Calculated properties

formula, symmetry, system, experiment, functional, remark, calculated band gap [eV]
cubic GaAs, -, "(110) surface plane, 4.1 Å thick layer", "bulk GaAs (zincblende, F-43m): band gap 1.42 eV (300 K, spectroscopic ellipsometry)", r²SCAN, -, 1.84
TiNbGa2, "Pmmm, #47", "(110) surface plane, 6.8 Å thick layer", -, LDA, -, 0.00
InGaO3, "R3c, #161", -, "InGaO3 (β-Ga2O3 type, C2/m): band gap 3.3 eV (approximate)", PBE0@PBE, -, 3.72
HfZrO4, "Pmmn, #59", "(010) surface plane, 7.1 Å thick layer", -, HSE06@PBE, -, 5.46
high-temperature clinoenstatite (MgSiO3), C2/c, "(001) surface, 4.9 Å film", "bulk MgSiO3 (enstatite, Pbca): band gap 8.8 eV (300 K, normal-incidence specular reflectance)", HSE06@PBE, -, 5.10
SiGe, "P-3m1, #164", "(11-20) surface plane, d_slab = 7.9 Å, hydrogen termination", "Si0.5Ge0.5 (alloy, amorphous): optical gap 1.43 eV (film, hydrogenated a-Si,Ge:H, about 50 at.% Ge, magnetron sputtered, Tauc plot)", HSE, -, 2.10
hexagonal GeO2, -, "(0001) surface plane, 9.5 Å thick layer", "bulk GeO2 (hexagonal, quartz type, P3121): band gap 6.6 eV", PBE+D3, -, 3.11
Cd2ZnS2Se, "P3m1, #156", -, -, r²SCAN, -, 1.49
HfTiGe2O8, "I-4m2, #119", -, -, HSEsol, -, 4.30
TaNb2CN2, Immm, "(001) surface, 18.7 Å film", -, GGA-PBEsol, -, 0.00
wurtzite CuCl, -, "(10-10) surface plane, 6.6 Å thick layer", bulk CuCl (F-43m): band gap 3.4 eV (0 K), GGA-PBEsol, -, 1.15
baddeleyite-type TiO2, -, "(001) surface plane, 5.0 Å thick layer", bulk TiO2 (tetragonal): band gap 3.05 eV, HSE06+D3(BJ)-ATM, -, 4.36
CsCl-type FeRh, -, "(110) surface plane, 8.5 Å thick layer", -, GGA-PBEsol, -, 0.00
Hf2Sn2Se3S5, Cm, -, -, vdW-DF-cx, -, 0.78
ilmenite-type LiTaO3, "R-3, #148", "(11-20) surface plane, 7.9 Å thick layer", "bulk LiTaO3 (R3c): band gap 4.8 eV (powder, UV-vis diffuse reflectance)", GGA-PBE, -, 4.12
HfZrGe2O8, I-4m2, -, -, LDA, -, 4.33
BiTaS4, "Cm, #8", "two-dimensional (2D) nanosheet, layer count 1", -, GGA-PBE, -, 0.00
Mo2SSe3, "P2/m, #10", "two-dimensional (2D) nanosheet, layer count 2", -, GLLB-SC, -, 1.56
GaAlO3, "Cc, #9", "(010) surface plane, 11.2 Å thick layer", "GaAlO3 (alloy, R-3c): band gap 6.45 eV (film, XPS energy-loss onset)", r²SCAN, -, 3.69
PbCl2-type SrF2, -, "(001) surface plane, 14.8 Å thick layer", -, GGA-PBEsol, -, 6.22
InSc2GaO6, "R3, #146", -, -, LDA, -, 3.19
Sc3AlN4, "R-3m, #166", "(11-20) surface plane, 4.7 Å thick layer", -, r²SCAN, -, 0.27
Na2CoRuO4, C2/m, -, -, r²SCAN, doubtful: so small a gap may close between the k-points, 0.05
fcc La, Fm-3m, -, "band gap 0 eV (fcc, a metal, no gap)", WC+SOC, -, 0.00
HfSi2N4, "Cc, #9", -, -, HSE06@PBE, -, 3.18
wurtzite GaP, P63mc, -, "GaP (P63mc): band gap 2.19 eV (nanostructure, film, 10 K, photoluminescence excitation)", mBJ, -, 2.21
CoSBr, "Pmmn, #59", "two-dimensional (2D) nanosheet, layer count 2", -, rev-vdW-DF2, -, 0.00
NiSi, -, "film with its surfaces parallel to the (010) planes, film thickness ~10 Å", -, AM05, -, 0.00
HfSiO4, P2/c, -, HfSiO4 (amorphous): band gap 6.0 eV, GGA-PBEsol, -, 3.90
half-Heusler ScPdSb, -, "(110) surface plane, 11.1 Å thick layer", bulk ScPdSb (F-43m): band gap 0.23 eV, HSE, -, 0.26
CdZn2Se3, P3m1, "(11-20) surface, 8.3 Å film", -, GGA-PBE, -, 1.61
KTlTiF6, P3m1, -, -, HSEsol, -, 4.98